| Crystal | Symmetry | Case | expt. | Theory | Volume [Å³ per atom] |
|---|---|---|---|---|---|
| In4P3As | Amm2 | - | - | PET-MAD-S 1.6 (machine-learned potential) | 26.4 |
| rhombohedral CdPbF$_{6}$ | R$\bar{3}$, rhombohedral | - | - | PET-MAD-S 1.6 (machine-learned potential) | 15.8 |
| tetragonal Ti$_{6}$AlSn | P4/mmm, tetragonal | - | - | PET-OMAD-S (machine-learned potential) | 16.7 |
| rhombohedral SrGaB$_{2}$O$_{6}$ | R$\bar{3}$, rhombohedral | - | - | GGA-PBEsol | 11.3 |
| rhombohedral BaLiCu$_{2}$ | R3m, rhombohedral | - | - | SevenNet-l3i5 (machine-learned potential) | 23.6 |
| tetragonal Mg$_{2}$ZrRh$_{4}$In | P4/mmm, tetragonal | - | - | r²SCAN | 15.8 |
| tetragonal V$_{3}$Mo$_{5}$ | P4/mmm, tetragonal | - | - | PET-OMat-S (machine-learned potential) | 14.8 |
| CdHg2TeSSe | P2_1, monoclinic | - | - | GGA-PBEsol | 29.1 |
| monoclinic ordered Cs$_{1.5}$K$_{0.5}$LiP | Pm, monoclinic | - | - | vdW-DF | 35.8 |
| rhombohedral BiAlF$_{6}$ | R$\bar{3}$, rhombohedral | - | - | GGA-PBEsol | 14.6 |
| Sc3Au2Pt | P4/mmm | - | - | mBEEF | 18.7 |
| orthorhombic TiHfWC$_{3}$ | Imm2, orthorhombic | - | - | AM05 | 10.6 |
| Zr6GaSi | Pm-3 | - | - | PET-OMat-S (machine-learned potential) | 20.5 |
| TiV3C4 | Pmm2 | - | - | GGA-PBEsol | 11.5 |
| trigonal Sc$_{2}$GaN$_{3}$ | P$\bar{3}$m1, trigonal | - | - | CHGNet 0.3.0 (machine-learned potential) | 10.9 |
| cubic Mg$_{2}$NiCu | Fm$\bar{3}$m, cubic | - | - | revTPSS | 14.3 |
| monoclinic Sn$_{3}$Zn$_{3}$Te$_{5}$Se | Cm, monoclinic | - | - | rVV10 | 33.0 |
| monoclinic NaLi$_{2}$V$_{3}$O$_{6}$ | Cm, monoclinic | - | - | HSE | 8.6 |
| monoclinic ordered Al$_{0.5}$In$_{0.5}$GaNAs | Pm, monoclinic | biaxially strained by +1.5% in the (001) plane | - | GGA-PBEsol | 17.5 |
| hexagonal zirconium silicate | P6$_{3}$mc, hexagonal | - | ZrSiO4 (I41/amd): volume 10.93 Å³/atom (diffraction) | MACE-MPA-0 (machine-learned potential) | 24.2 |
| Ni2SiO4 | Fd-3m | - | volume 9.30 Å³/atom (293 K, diffraction) | PET-OMat-S (machine-learned potential) | 9.6 |
| tetragonal NbPd$_{2}$Pt | P4/mmm, tetragonal | - | - | revTPSS | 15.3 |
| trigonal Li$_{3}$LaAs$_{2}$ | P$\bar{3}$m1, trigonal | - | - | HSE | 19.1 |
| trigonal Ge$_{3}$Ga$_{3}$Sb$_{3}$Se$_{2}$S | P31m, trigonal | - | - | r²SCAN+D3(BJ) | 26.8 |
| orthorhombic NiCu$_{3}$ | Cmmm, orthorhombic | - | - | r²SCAN+rVV10 | 11.0 |
| monoclinic Hf$_{2}$ZrS$_{6}$ | Cm, monoclinic | uniaxial strain ∥ [100]: +1% | - | r²SCAN+D3(BJ)-ATM+SOC | 22.4 |
| rhombohedral CdTiN$_{2}$ | R$\bar{3}$m, rhombohedral | - | - | AM05 | 11.2 |
| rhombohedral ordered In$_{0.25}$Al$_{0.75}$P$_{0.5}$Sb$_{0.5}$ | R3m, rhombohedral | biaxially strained by +1% in the (0001) plane | - | r²SCAN+D4+SOC | 26.2 |
| cubic tricopper arsenide | Pm$\bar{3}$m, cubic | - | Cu3As (P-3c1): volume 13.48 Å³/atom (diffraction) | HSEsol | 23.3 |
| Ti2Zn | P63/mmc | - | - | DFT-LDA | 15.0 |
| orthorhombic Sr$_{2}$Bi$_{2}$O$_{7}$ | Imma, orthorhombic | biaxially strained by +0.5% in the (010) plane | - | HSE | 15.1 |
| rhombohedral SbGeSi$_{6}$ | R3, rhombohedral | - | - | PET-OMat-S (machine-learned potential) | 20.5 |